- GdZn₂SiGe in P4/mmm, 1/1 SL: DFT (PBEsol) magnetization M 1.39 Bohr magnetons per atom
- ZrVTe₄ in P-3m1, 2/2 SL: rev-vdW-DF2 magnetization M 0.20 Bohr magnetons per atom
- Rh2Cu3Ni3 in Pmmn, 2 + 2 superlattice: r2SCAN meta-GGA (remark: doubtful) magnetization M 0.45 Bohr magnetons per atom
- MnNi5 in Amm2: r2SCAN meta-GGA magnetization M 1.19 Bohr magnetons per atom
- EuFCl in P4/nmm: r2SCAN meta-GGA magnetization M 2.33 Bohr magnetons per atom
- Co2Cu3Pd3 in Pmmn, 2 + 2 superlattice: DFT (PBEsol) magnetization M 0.56 Bohr magnetons per atom
- Co₂PdNi₃ in P3m1: DFT-LDA magnetization M 0.92 Bohr magnetons per atom
- Ni₃Cd in P6₃/mmc: HSE06 hybrid DFT (remark: doubtful: the cell isn't fully relaxed) magnetization M 0.53 Bohr magnetons per atom
- PdNi₃ in P6₃/mmc: TASK magnetization M 0.66 Bohr magnetons per atom [measured: Ni0.75Pd0.25 (alloy, Fm-3m): saturation moment per atom 0.59 μB]
- Au₂MnRhS₄ in P2, 1/1 SL: HISS (remark: doubtful: the cell isn't fully relaxed) magnetization M 0.50 Bohr magnetons per atom
- LiSmTeSe in R-3m, 2/2 SL: DFT (PBEsol) magnetization M 1.26 Bohr magnetons per atom
- TiAu2 in I4/mmm: DFT (PBEsol) magnetization M 0.10 Bohr magnetons per atom
- ZrHfCrSe in Pmma, 2/2 SL: BEEF-vdW magnetization M 0.67 Bohr magnetons per atom
- Ti₆NbMoCu₄ in Pmmm, 2/2 SL: HSE06 hybrid DFT magnetization M 0.31 Bohr magnetons per atom
- CrSCl, sheet, two layers, parallel, Cl over Cl: HSE06 hybrid DFT magnetization M 1.00 Bohr magnetons per atom
- NaCuMnSe₂ in P3m1: DFT-LDA magnetization M 1.00 Bohr magnetons per atom
- CoSeS in Pmn2₁: DFT (PBEsol) magnetization M 0.07 Bohr magnetons per atom
- Co₄Rh in I4/m: r2SCAN meta-GGA magnetization M 1.71 Bohr magnetons per atom
- TaCoNiAl in P3m1, 3/3 SL: r2SCAN meta-GGA magnetization M 0.33 Bohr magnetons per atom
- MnCo₂Sn in P4/mmm: r2SCAN+SOC magnetization M 1.28 Bohr magnetons per atom [measured: MnCo2Sn (Fm-3m): saturation moment per atom 1.27 μB]
- Li₂MnBr₂Cl₂ in Cmmm, 1/1 SL: DFT (PBEsol) magnetization M 0.71 Bohr magnetons per atom
- VSeS in P3m1, 3 + 3 superlattice: rev-vdW-DF2 magnetization M 0.17 Bohr magnetons per atom
- MnFeNi4Si2 in P4/mmm: mBEEF magnetization M 1.03 Bohr magnetons per atom
- CsCl-type NdCd: MVS magnetization M 2.01 Bohr magnetons per atom